Computed values

* rhombohedral HfSn₂Se₆ [R3̄, no. 148], biaxial ε∥ = -1%, (0001) plane: LDA theoretical smallest direct gap 0.469 eV
* trigonal SnPtS₄ [P3m1, no. 156], biaxial ε∥ = -1%, (0001) plane: B3LYP theoretical smallest direct gap 2.683 eV
* rhombohedral B₂PAs [R3m, no. 160], biaxial ε∥ = +2.4%, (101̄0) plane: GW (G0W0@PBEsol) theoretical smallest direct gap 3.336 eV
* orthorhombic C₂H₆Se₂ [P2₁2₁2₁, no. 19]: HSE06+D3(BJ) theoretical smallest direct gap 4.567 eV, hole eff. mass (directional harmonic avg.) 2.806 m0
* tetragonal perovskite barium titanate: r²SCAN theoretical smallest direct gap 2.703 eV; vs measured: smallest direct gap 3.13 eV (tetragonal, single crystal, 298 K, from k^2 extrapolation, optical absorption edge)
* Ba2AgLiTe2F2 [P-4m2]: HSE06 theoretical smallest direct gap 2.912 eV, hole eff. mass (directional harmonic avg.) 0.547 m0
* tetragonal Mg₂NaAlSe₄ [I4̄2m, no. 121]: HSE06 theoretical smallest direct gap 3.573 eV
* monoclinic C₁₄H₄Se₁₂ [P2₁, no. 4]: r²SCAN+D4 theoretical smallest direct gap 1.303 eV
* monoclinic Pd₂PtHg₂O₈ [C2/m, no. 12]: LAK theoretical smallest direct gap 1.223 eV
* orthorhombic BeSe₂ [Pnnm, no. 58], under 2 GPa pressure: PBE0 theoretical smallest direct gap 2.021 eV
* Al2Se3S2 [Cm], +2% uniaxial strain along [010]: optB88-vdW theoretical smallest direct gap 2.160 eV
* tetragonal Cs₂KSnOF₅ [I4mm, no. 107], [110] axis strained by -2.4%, remaining dimensions unchanged: HSE12 theoretical smallest direct gap 5.280 eV
* triclinic C₁₂H₁₆Cl₄N₂O₆Pt [P1̄, no. 2], under 2 GPa pressure: EV93 theoretical smallest direct gap 1.383 eV
* Hf4ZrSe10, sheet: LDA theoretical smallest direct gap 1.213 eV
* monoclinic C₃H₆N₆O₅ [P2₁/c, no. 14], under 6 GPa pressure: r²SCAN theoretical smallest direct gap 1.994 eV
* rhombohedral Pb₃CdSe₂Te₂ [R3̄m, no. 166], (112̄0) biaxial strain, ε∥ = +1.5%, ε⊥ = 0: HSE06 theoretical smallest direct gap 1.249 eV
* rhombohedral bismuth ferrite [R3c, no. 161], +2.25% shear deformation between [11̄00] and [0001]: PBEsol theoretical smallest direct gap 0.838 eV
* wurtzite indium phosphide [P6₃mc, no. 186]: HSE06 theoretical smallest direct gap 1.278 eV; vs measured: InP (P63mc): band gap 1.42 eV (nanostructure, 300 K, photoluminescence)
* tetragonal MgNa₂SiSe₄ [I4̄2m, no. 121], using the MgAg₂SiSe₄ cell parameters: mBEEF theoretical smallest direct gap 2.910 eV
* tetragonal Rb₂SnBr₂I₂ [I4/mmm, no. 139]: r²SCAN theoretical smallest direct gap 1.298 eV
* monoclinic ordered Hf₀.₅Zr₀.₅Mo₂O₈ [Pm, no. 6], (001) biaxial strain, ε∥ = +1.6%, ε⊥ = 0: CAM-B3LYP theoretical smallest direct gap 8.140 eV
* orthorhombic LiAgAl₂Sn₂Se₈ [Imm2, no. 44], ε_[001] = +0.5%, uniaxial: PBEsol theoretical smallest direct gap 0.230 eV
* rhombohedral RbBrCl₂ [R3̄m, no. 166], biaxial ε∥ = +1%, (0001) plane: GW (G0W0@PBE) theoretical smallest direct gap 5.317 eV
* tetragonal ordered CaZr₀.₅Ti₀.₅O₃ [P4/mmm, no. 123]: DD-r²SCANH theoretical smallest direct gap 4.114 eV
* tetragonal Zn₄O₃S [I4̄2m, no. 121], ε_[110] = -1.6%, uniaxial: B3LYP theoretical smallest direct gap 2.614 eV
* C4H5N3O2 [P1], -1% uniaxial strain along [010]: r²SCAN+D3(BJ) theoretical smallest direct gap 2.458 eV
* triclinic SrAg₂GeS₂Se₂ [P1, no. 1], biaxial ε∥ = -3%, (010) plane: B3LYP theoretical smallest direct gap 1.587 eV
* tetragonal ordered In₀.₂₅Ga₀.₅Al₀.₂₅Sb [P4̄2m, no. 111]: HSE06 theoretical smallest direct gap 0.827 eV, second-order elastic constant C44 39.73 GPa, ν (Hill average) 0.253, empirical Vickers hardness estimate 4.742 GPa, polycrystalline longitudinal elastic wave velocity vl 4.261 km/s, polycrystalline shear wave velocity 2.449 km/s
* orthorhombic CaB₂O₄ (calcium metaborate) [Cccm, no. 66]: HSE06 theoretical smallest direct gap 7.455 eV, median of the optical transition energies 15.65 eV
* rock salt magnesium sulfide [Fm3̄m, no. 225]: r²SCAN theoretical smallest direct gap 4.641 eV
* Ga4In3N7 [R3m]: HSE06 theoretical smallest direct gap 2.008 eV, hole eff. mass (directional harmonic avg.) 0.611 m0
* triclinic C₆F₈O₄ [P1̄, no. 2], ε_[100] = +3%, uniaxial: PBEsol+D3(BJ) theoretical smallest direct gap 3.132 eV